DFT results

formula  symmetry  case  theory  remark  result  lab value
SbI3  -  2D sheet, +1.6% biaxial strain in its plane  LDA  -  VBM depth below vacuum 6.24 eV  -
trigonal MgCdZn2S4  P3m1  -  PBEsol  -  cell volume per atom 21.3 Å^3/atom  -
hcp In  -  -  rev-vdW-DF2  -  calculated energy band gap 0.00 eV  In (I4/mmm): band gap 0 eV (a metal, no gap)
InGaTe2  I222  -  rSCAN  doubtful: it includes the strain energy of another functional's geometry  E_form -0.30 eV/atom  -
trigonal Ga8Se5S3  P3m1  -  LDA  doubtful: it includes the strain energy of another functional's geometry  E_form -0.65 eV/atom  -
rhodochrosite (MnCO3)  R-3c  +1% biaxial strain in the (10-10) plane  PBE  -  maximum site-projected spin moment 4.824 μ_B  unstrained MnCO3 (calcite, R-3c): ordered moment 5 μB (for Mn)
TaVSe5  Pm  -  PBEsol  doubtful: it includes the strain energy of another functional's geometry  E_form -0.34 eV/atom  -
CdCrTe2  R3m  -  PBEsol  -  a 4.449 Å; lattice parameter c 21.81 Å; density 5.591 g/cm3; mean nearest-neighbor separation 2.694 Å  -
3R-MoS2  R3m  -1.5% biaxial strain in the (0001) plane  PBE+D3(BJ)  -  minimum optical phonon frequency ω_min at the Γ point (imaginary modes negative) 289.6 1/cm  -
Ba2LaAg5S6  C2/m  -1.2% biaxial strain in the (001) plane  PBEsol  -  cell volume per atom 22.5 Å^3/atom  unstrained Ba2LaAg5S6 (C2/m): volume 23.47 Å³/atom (diffraction)
Sn5S3Te2  I4/mmm  -  LDA  -  E_form -0.37 eV/atom  -
HfSeTe  -  2D sheet, +6% biaxial strain in its plane  PBEsol  doubtful  electron affinity 4.66 eV  -
monoclinic TiNbAl6  C2/m  -  LDA  -  DOS within ~0.2 eV of EF 0.324 states/eV per atom  -
cubic LaFeO3  Pm-3m  at 3 GPa  LDA  -  DOS within ~0.2 eV of EF 0.500 states/eV per atom; electron spin polarization in an energy window around EF -66.34 %; maximum site-projected spin moment 2.253 μ_B  LaFeO3 (orthorhombic perovskite, Pnma) at ambient pressure: ordered moment 4.6 μB (for Fe)
MgLa2ZrO6  P21/c  -0.75% uniaxial strain along [100]  PBEsol  -  calculated Eg^dir 4.268 eV  -
Pt2AuAg  Pmm2  -  PBEsol  -  cell volume per atom 15.8 Å^3/atom  -
rhombohedral InAlGa2O6  R3  -  LDA  -  calculated Eg^dir 2.937 eV  -
orthorhombic TiO2  Pnma  -  GFN1-xTB (tight binding)  doubtful: it relaxed to a cell whose proportions differ from the given one's by over 8%  CBM effective mass 2.09 m_0  TiO2 (anatase, I41/amd): electron mass 1 m_e (approximate)
hcp Sc  -  at 3 GPa  PBE  -  cell volume per atom 23.5 Å^3/atom  Sc (P63/mmc) at ambient pressure: volume 25.00 Å³/atom (diffraction)
trigonal Ge6Si5C  P3m1  -  PBEsol  -  cell volume per atom 19.7 Å^3/atom  -
cubic In2O  Pn-3m  -  LDA  -  density 6.633 g/cm3; mean nearest-neighbor separation 2.153 Å; a 4.973 Å; average of the 2 shortest interatomic distances from the In site 2.153 Å  In2O (phase not stated): density 6.99 g/cm³
orthorhombic Ge5Si3  Pmm2  -1.5% uniaxial strain along [100]  TPSS  -  calculated Eg^dir 0.513 eV  -
Sc2Ga2Al3N7  Cm  -3.6% biaxial strain in the (001) plane  PBEsol  -  longest Sc–X distance (X = first-shell neighbor) 2.225 Å; out-of-plane strain normal to (001) 2.524 %  -
tetragonal NbV4Si3  I4/mcm  -  PET-OMAD-S (machine-learned potential)  without LO-TO splitting  highest phonon wavenumber at q = 0 (without LO–TO splitting) 511 1/cm  -
tetragonal Zr5SiN8  I-4  -  PET-OMat-S (machine-learned potential)  without LO-TO splitting  highest phonon wavenumber at q = 0 (without LO–TO splitting) 774 1/cm  -
monoclinic MgZnBr4  P2/m  -  PBE+D3(BJ)  -  static dielectric constant κ 8.5  -
orthorhombic PtSn4  Ccce  -2.4% biaxial strain in the (001) plane  rSCAN  -  DOS within ~0.2 eV of EF 0.286 states/eV per atom  -
monoclinic WMo3SeTe7  Pm  -0.5% uniaxial strain along [100]  PBEsol  -  DOS within ~0.4 eV of EF 0.342 states/eV per atom  -
rhombohedral WMn  R-3m  -  SCAN  not the ground state; doubtful: it includes the strain energy of another functional's geometry  E_form 0.46 eV/atom  -
tetragonal Ca5Si3  I4/mcm  -  LDA  -  cell volume per atom 25.5 Å^3/atom  volume 27.13 Å³/atom (diffraction)
tetragonal CoFePt6  I4/mmm  -  PBEsol  -  density 18.83 g/cm3; mean nearest-neighbor separation 2.712 Å; a 5.448 Å; lattice parameter c 7.636 Å; average of the 12 shortest interatomic distances from the Co site 2.716 Å  -
Pb4C3Ge  Cm  -  SevenNet-0 (machine-learned potential)  without LO-TO splitting  highest phonon wavenumber at q = 0 (without LO–TO splitting) 1398 1/cm  -